Computed values

Q: What does MACE-MPA-0+D3(BJ) (machine-learned potential) give for MnSe in #36 (-1% uniaxial strain parallel to [010])?
A: The volume is 25.3 Å^3/atom.
Measurements on unstrained MnSe (P63mc) find a volume of 24.70 Å³/atom (diffraction).

Task: estimate the PET-OMAD-S (machine-learned potential) result for vacancy-ordered double perovskite Cs2SnCl6 in Fm-3m (at 2 GPa).
Answer: volume 27.2 Å^3/atom
In experiments on Cs2SnCl6 (Fm-3m) at ambient pressure, the volume is 30.78 Å³/atom (diffraction).

Q: What does DFT (PBE) give for CoNiSi4 in #129?
A: The volume is 13.0 Å^3/atom.

Q: What does DFT (PBE) give for CsRbPdHgI6 in #119?
A: The volume is 44.7 Å^3/atom.

Task: estimate the DFT (PBE) result for Os2P2NF in #7.
Answer: volume 13.3 Å^3/atom

Q: What does PET-MAD-S 1.6 (machine-learned potential) give for GeSb2Se4 in #119 (external pressure of 1 GPa)?
A: The volume is 25.8 Å^3/atom.

Task: estimate the vdW-DF2 result for rock-salt PbSe in #225.
Answer: volume 33.4 Å^3/atom
When PbSe (Fm-3m) is measured, the volume is 28.67 Å³/atom (298 K, diffraction).

Q: What does DFT-LDA give for Mg2Zn3O5 in I-4m2 (at 12 GPa)?
A: The volume is 10.8 Å^3/atom.

Q: What does DFT (PBE) give for Na2H2SbCl in Pm (at 2 GPa)?
A: The volume is 19.5 Å^3/atom.

Task: estimate the SevenNet-0+D3(BJ) (machine-learned potential) result for Ga8Se5S3 in #156.
Answer: volume 23.6 Å^3/atom

Task: estimate the DFT (PBEsol) result for Cd6S2Se3Te in P31m (+1.2% uniaxial strain along [0001]).
Answer: volume 28.0 Å^3/atom

Task: estimate the DFT (PBEsol) result for AgAl3 in #123.
Answer: volume 16.3 Å^3/atom

Q: What does PET-MAD-S 1.6 (machine-learned potential) give for ZnCu2 in #139 ((001) in-plane biaxial strain of +2%)?
A: The volume is 12.2 Å^3/atom.

Q: What does DFT (PBE) give for MnP-type PdSi?
A: The volume is 15.0 Å^3/atom.
In the lab, it shows a volume of 14.65 Å³/atom (diffraction).

Q: What does DFT-LDA give for Lu3CuS3Te2 in P-62m?
A: The volume is 33.9 Å^3/atom.

Q: What does DFT (PBEsol) give for Ti4MoN5 in R-3m?
A: The volume is 9.4 Å^3/atom.

Task: estimate the PET-OMAD-S (machine-learned potential) result for AgCu in P4/mmm.
Answer: volume 14.0 Å^3/atom

Q: What does PET-OMat-S (machine-learned potential) give for IrCu3 in #225?
A: The volume is 12.7 Å^3/atom.

Q: What does DFT (PBE) give for Cs2LiInCl6 in Fm-3m?
A: The volume is 28.8 Å^3/atom.
As measured, Cs2LiInCl6 (R-3m) has a volume of 28.02 Å³/atom (diffraction).

Q: What does DFT (PBE) give for Ge7Si in #35 ((001) in-plane biaxial strain of +2%)?
A: The volume is 24.8 Å^3/atom.

Q: What does PET-OMat-S (machine-learned potential) give for Si2N2O in #36?
A: The volume is 12.2 Å^3/atom.
Experiment gives it a volume of 11.76 Å³/atom (diffraction).

Q: What does PET-OMat-S (machine-learned potential) give for ZnO in #216 ((111) in-plane biaxial strain of -1.5%)?
A: The volume is 12.2 Å^3/atom.
Experimentally, unstrained ZnO (P63mc) has a volume of 11.90 Å³/atom (293 K, diffraction).

Task: estimate the MACE-MPA-0+D3(BJ) (machine-learned potential) result for α-BeCl2 in Ibam (+2% biaxial strain in the (100) plane).
Answer: volume 23.1 Å^3/atom
As measured, unstrained BeCl2 (Ibam) has a volume of 22.58 Å³/atom (diffraction).

Task: estimate the DFT-LDA result for Sb2WO6 in #41 ((001) in-plane biaxial strain of -3%).
Answer: volume 12.5 Å^3/atom
Experimentally, unstrained Sb2WO6 (P-1) has a volume of 14.04 Å³/atom (295 K, diffraction).